Computed values

* perovskite KMgF3 [Pm-3m]: vdW-DF-cx (remark: the highest polar mode's) TO phonon frequency at Γ 454 cm^-1
* Sr2CuO2Br2 [I4/mmm, No. 139]: DFT-PBE atomic volume 22.4 Å3/atom [experimental value: volume = 19.50 Å³/atom (diffraction)]
* spinel cobalt chromite [Fd-3m, No. 227]: PBE+U ε_∞ 5.73
* tetragonal cadmium diphosphide: r²SCAN+rVV10 E_coh 2.98 eV/atom
* corundum-type rhodium(III) oxide: BLYP lattice parameter along the a axis 5.249 Å, c 14.214 Å [experimental value: a = 5.11, c = 13.82 Å (corundum type)]
* chalcopyrite lithium indium telluride, based on the r²SCAN-rVV10 crystal structure: r²SCANh calculated minimum vertical gap between the valence and conduction bands 2.45 eV [experimental value: band gap = 1.46 eV (chalcopyrite)]
* BaPd(IO3)4 [P1], on the r2SCAN structure: CAM-B3LYP calculated E_gap 7.20 eV [experimental value: band gap = 1.97 eV (UV-vis diffuse reflectance)]
* NiTa2O6 [P42/mnm]: hybrid DFT (HSE06) atomic volume 11.3 Å3/atom [experimental value: volume = 11.33 Å³/atom (diffraction)]
* Li2GeO3 [Cmc21]: PBE+D3 (remark: of the electrons alone, at long wavelengths) index of refraction 1.75, birefringence 0.0479 [experimental value: refractive index = 1.73 (orthorhombic, at 589 nm)]
* Li3Al2 [R-3m, No. 166]: r²SCAN+rVV10 lattice parameter along the a axis 4.444 Å, c 14.118 Å [experimental value: a = 4.508, c = 14.259 Å]
* TaFe2 [P63/mmc]: RPBE Ta spin magnetic moment m_s 0.14 μB, Fe spin magnetic moment m_s 1.74 μB
* skutterudite cobalt triantimonide: optB86b-vdW (remark: without LO-TO splitting) maximum zone-center phonon frequency (no LO-TO splitting) 265 cm^-1 [experimental value: highest zone-centre phonon = 275 cm⁻¹ (infrared reflectivity)]
* orthorhombic antimony selenide [Pnma, No. 62]: DFT-PBEsol atomic volume 26.6 Å3/atom [experimental value: volume = 27.09 Å³/atom (diffraction)]
* gray As [R-3m]: B3LYP (remark: it relaxed far from the starting structure; from a calculation that gave no moduli) elastic modulus C11 64.7 GPa, elastic modulus C12 11.2 GPa, elastic modulus C13 0.2 GPa, elastic modulus C33 0.2 GPa, elastic modulus C44 0.0 GPa, elastic modulus C66 26.8 GPa [experimental value: C11 = 123.6 GPa (295 K, quoted from Pace et al.), C12 = 30.3 GPa (trigonal, single crystal, 298 K), C13 = 62.3 GPa (295 K, quoted from Pace et al.), C33 = 59.1 GPa (α-As), C44 = 22.5 GPa (trigonal, single crystal, 298 K), C66 = 50 GPa (single crystal, ultrasonic pulse echo)]
* MnWO4 [P2/c]: optB88-vdW (remark: without LO-TO splitting) maximum zone-center phonon frequency (no LO-TO splitting) 785 cm^-1 [experimental value: highest zone-centre phonon = 885 cm⁻¹ (wolframite, 298 K, highest Raman-active mode, Ag; infrared modes not listed, Raman spectroscopy)]
* ferroelectric sodium nitrite: DFT (LDA) atomic volume 12.1 Å3/atom [experimental value: volume = 13.00 Å³/atom (30 K, diffraction)]
* corundum-type Ti2O3 [R-3c]: PBE0 atomic volume 10.5 Å3/atom [experimental value: volume = 10.53 Å³/atom (diffraction)]
* NbCo3 [P6_3mc, No. 186]: B3LYP lattice parameter along the a axis 4.825 Å, c 15.816 Å
* GdPd3 [Pm-3m, No. 221]: PET-OMATPES (a learned potential that was trained on r²SCAN), at its own relaxed structure and not DFT's atomic volume 17.4 Å3/atom [experimental value: volume = 16.98 Å³/atom (diffraction)]
* cobalt carbonate (CoCO3) [R-3c, No. 167]: r²SCAN0 bulk modulus B_0 140 GPa [experimental value: bulk modulus = 125 GPa]
* HoAu2 [I4/mmm]: BEEF-vdW, with its ensemble's spread E_form -0.86 eV/atom
* body-centered tetragonal niobium dioxide [I4_1/a, No. 88]: r²SCANh elastic modulus C33 408 GPa, elastic modulus C44 95.0 GPa, elastic modulus C66 58.9 GPa [experimental value: C33 = 388 GPa (295 K, ultrasonic velocities), C44 = 94 GPa (single crystal, 293 K), C66 = 57 GPa (295 K, ultrasonic velocities)]
* rhombohedral antimony: DFT-PBEsol lattice parameter along the a axis 4.321 Å, c 11.055 Å [experimental value: a = 4.31 Å (trigonal)]
* LiFePO4 [Pnma]: hybrid DFT (HSE06) calculated E_gap 4.15 eV
* rock salt tin telluride: PBE+D3 elastic modulus C33 138 GPa, elastic modulus C44 16.6 GPa, elastic modulus C66 16.6 GPa [experimental value: C44 = 9.69 GPa (298 K)]
* Sc3CrO6 [R-3, No. 148]: revTPSS lattice parameter along the a axis 8.787 Å, c 10.240 Å [experimental value: a = 8.82, c = 10.22 Å]
* tetragonal pentatantalum trisilicide, geometry: r2SCAN: RPA E_coh 7.32 eV/atom
* B1 lead sulfide: PBE+D3 elastic modulus C33 145 GPa, elastic modulus C44 19.3 GPa, elastic modulus C66 19.3 GPa [experimental value: C44 = 24.8 GPa (cubic)]
* barium copper sulfur fluoride (BaCuSF) [P4/nmm, No. 129], geometry: r2SCAN: CAM-B3LYP calculated E_gap 5.64 eV [experimental value: band gap = 3.2 eV (298 K, bulk sample, undoped)]
* half-Heusler titanium cobalt antimonide: revPBE+D3 E_form -0.72 eV/atom
* LiAlSi2O6 [C2/c, No. 15]: HSEsol E_form -2.99 eV/atom [experimental value: formation enthalpy = -3055 kJ/mol (α-spodumene)]
* AgBiP2Se6 [R-3]: DFT-PBE lattice parameter along the a axis 6.751 Å, c 45.170 Å [experimental value: a = 6.644, c = 39.636 Å (powder X-ray diffraction)]